Calculated properties

According to r2SCAN, P substituting for Se (site 3 of 7) in Zn8SSe7 [P3m1] (1 in 21) has an a-axis length of 3.960 Å, a cell length c of 26.17 Å, a mean dopant-site bond length (CN = 4) of 2.312 Å and a relative change in volume per atom of -0.607 %.
At the r2SCAN level, Nb5WC2N4 [Imm2] shows an a-axis length of 2.962 Å, a unit-cell parameter b of 17.18 Å and a cell length c of 5.132 Å.
At the r2SCAN level, a Se substitutional on Ti in tetragonal lead titanate (1 in 8) shows an a-axis length of 3.883 Å, a cell length c of 4.508 Å, a mean dopant-site bond length (CN = 5) of 2.035 Å and a relative change in volume per atom of 2.612 %.
At the r2SCAN level, Cd substituting for Hg in BeHg2Te3 [Cm] (1 in 12) shows an a-axis length of 7.645 Å, a unit-cell parameter b of 13.20 Å, a cell length c of 7.230 Å, a mean dopant-site bond length (CN = 4) of 2.835 Å and a relative change in volume per atom of 0.015 %.
According to HSE06, a Te substitutional on Zn in wurtzite-derived zinc silicon nitride (1 in 8) has an a-axis length of 5.294 Å, a unit-cell parameter b of 6.370 Å, a cell length c of 5.086 Å and a relative change in volume per atom of 4.135 %.
At the r2SCAN level, GaIn6P7 [P1] shows an a-axis length of 5.841 Å, a unit-cell parameter b of 7.149 Å and a cell length c of 9.236 Å.
According to PBEsol, a Pd substitutional on Co (next to 9 Co and 3 Ni) in CuNi3Co3 [R3m] (16.7% Pd) has an a-axis length of 2.490 Å, a cell length c of 42.61 Å, a mean dopant-site bond length (CN = 12) of 2.560 Å and a relative change in volume per atom of 3.574 %.
According to PBEsol, I substituting for Br in H4CoO2Br2 [C2/m] (1 in 6) has an a-axis length of 9.131 Å, a unit-cell parameter b of 8.423 Å, a cell length c of 3.758 Å, a mean dopant-site bond length (CN = 2) of 2.355 Å and a relative change in volume per atom of 3.237 %.
At the r2SCAN level, a Pd substitutional on Pt (4-fold site) in AlPt3Ca2Si4 [C222] (1 in 9) shows an a-axis length of 5.808 Å, a unit-cell parameter b of 5.831 Å, a cell length c of 10.35 Å, a mean dopant-site bond length (CN = 4) of 2.565 Å and a relative change in volume per atom of 0.271 %.
At the PBEsol level, Fe substituting for W in V2W [Fd-3m] (25% Fe) shows an a-axis length of 6.876 Å, a mean dopant-site bond length (CN = 16) of 2.873 Å and a relative change in volume per atom of -1.941 %.
At the PBEsol level, a Ni substitutional on Co in Co2YSiP [I4mm] (1 in 10) shows an a-axis length of 3.810 Å, a cell length c of 9.481 Å, a mean dopant-site bond length (CN = 4) of 2.261 Å and a relative change in volume per atom of 0.542 %.
At the r2SCAN level, an Au substitutional on Rh (site 1 of 3) in AgRh4Sr2Sb3 [P-4m2] (1 in 16) shows an a-axis length of 4.537 Å, a cell length c of 10.62 Å, a mean dopant-site bond length (CN = 4) of 2.726 Å and a relative change in volume per atom of 1.466 %.
According to r2SCAN, Hg substituting for Zn in BaAg2Zn2 [I4/mmm] (1 in 10) has an a-axis length of 4.828 Å, a cell length c of 10.09 Å, a mean dopant-site bond length (CN = 5) of 2.940 Å and a relative change in volume per atom of 1.543 %.
According to HSE06, Ag2SiSe3 [P21/c] has an a-axis length of 6.945 Å, a unit-cell parameter b of 7.006 Å, a cell length c of 13.96 Å, a calculated density of 5.332 g/cm³, a mean nearest-neighbour distance of 2.402 Å and an interaxial angle β in the conventional cell of 118.2 degrees.
At the HSE06 level, MgCdY2As2O2 [P-4m2] shows an a-axis length of 4.058 Å, a cell length c of 9.046 Å, a calculated density of 5.533 g/cm³, a mean nearest-neighbour distance of 2.476 Å and a Mg–neighbour distance averaged over the 8 closest atoms of 2.777 Å.
According to r2SCAN, In7Au2Sr3 [C2/m] has an a-axis length of 10.73 Å, a unit-cell parameter b of 6.217 Å, a cell length c of 10.21 Å, a calculated density of 7.586 g/cm³, a mean nearest-neighbour distance of 3.050 Å and an interaxial angle β in the conventional cell of 110.2 degrees.
According to r2SCAN, an Ag substitutional on Au in AuCo4Ti [F-43m] (1 in 4) (remark: doubtful) has an a-axis length of 6.729 Å, a mean dopant-site bond length (CN = 16) of 2.830 Å and a relative change in volume per atom of 0.019 %.
At the r2SCAN level, Pd6Au5Al [Immm] shows an a-axis length of 4.329 Å, a unit-cell parameter b of 6.897 Å and a cell length c of 12.80 Å.
According to r2SCAN, a Ta substitutional on Sc (next to 6 S) in Sc3GeS2 [P-3m1] (8.33% Ta) has an a-axis length of 3.735 Å, a cell length c of 9.286 Å and a relative change in volume per atom of -1.175 %.
According to r2SCAN+D3(BJ), Pt5Se8Te2 [P3m1] has an a-axis length of 3.800 Å and a cell length c of 25.82 Å.
According to r2SCAN, a Mo substitutional on Ag in chalcopyrite silver gallium telluride (1 in 8) has an a-axis length of 6.334 Å, a cell length c of 12.28 Å, a mean dopant-site bond length (CN = 4) of 2.622 Å and a relative change in volume per atom of 0.253 %.
According to HSE06, LaBrI2 [P2_1/m] has an a-axis length of 8.328 Å, a unit-cell parameter b of 4.617 Å, a cell length c of 8.586 Å, a calculated density of 5.292 g/cm³, a mean nearest-neighbour distance of 3.197 Å and an interaxial angle β in the conventional cell of 116.0 degrees.
In experiments on WLuO4Cl (P-1), a = 5.929, c = 6.844 Å (single crystal, single-crystal X-ray diffraction, on the paper's own axes). At the PBEsol level, WLuO4Cl [P-1] shows an a-axis length of 6.030 Å, a unit-cell parameter b of 6.699 Å and a cell length c of 6.731 Å.
According to HSE06, Hf2BiNaO6 [R3] has an a-axis length of 5.704 Å and a cell length c of 14.35 Å.
At the r2SCAN level, an In substitutional on Si (4-fold site) in AlPt4La2Si3 [C222] (1 in 9) shows an a-axis length of 6.086 Å, a unit-cell parameter b of 6.123 Å, a cell length c of 10.14 Å, a mean dopant-site bond length (CN = 4) of 2.707 Å and a relative change in volume per atom of 1.915 %.
According to r2SCAN, an In substitutional on Si in Ti2Zr2GeSi [P4mm] (1 in 4) has an a-axis length of 3.845 Å, a cell length c of 7.427 Å, a mean dopant-site bond length (CN = 9) of 2.855 Å and a relative change in volume per atom of 2.360 %.
According to r2SCAN, In7GaP6As2 [Pm] has an a-axis length of 7.225 Å, a unit-cell parameter b of 4.175 Å and a cell length c of 13.83 Å.
At the PBEsol level, a (10-10) film of InTi3 (about 10 Å thick) shows an a-axis length of 4.734 Å, a unit-cell parameter b of 5.837 Å, a mean nearest-neighbour distance of 2.841 Å and a z_max − z_min of the atomic positions of 8.530 Å.
According to r2SCAN, a Ni substitutional on Si in FeSi-type ruthenium monosilicide [P2_13] (1 in 16) has an a-axis length of 4.698 Å, a mean dopant-site bond length (CN = 13) of 2.679 Å and a relative change in volume per atom of -0.496 %.
According to r2SCAN, an Al substitutional on In (12-fold site) in In6Pt4Ba [P-6m2] (1 in 18) has an a-axis length of 7.805 Å, a cell length c of 4.440 Å, a mean dopant-site bond length (CN = 12) of 3.083 Å and a relative change in volume per atom of -0.930 %.
According to PBEsol, NiPdMn2Sb2 [R3m] (under +2% of biaxial strain in the (0001) plane ({111} on the underlying cubic axes)) has an a-axis length of 4.294 Å and a cell length c of 20.43 Å.
At the r2SCAN level, a S substitutional on N in MnSr3N3 [P6_3/m] (1 in 12) shows an a-axis length of 7.761 Å, a cell length c of 5.346 Å, a mean separation between the doped site and its nearest neighbour (NN) of 2.161 Å and a relative change in volume per atom of 4.398 %.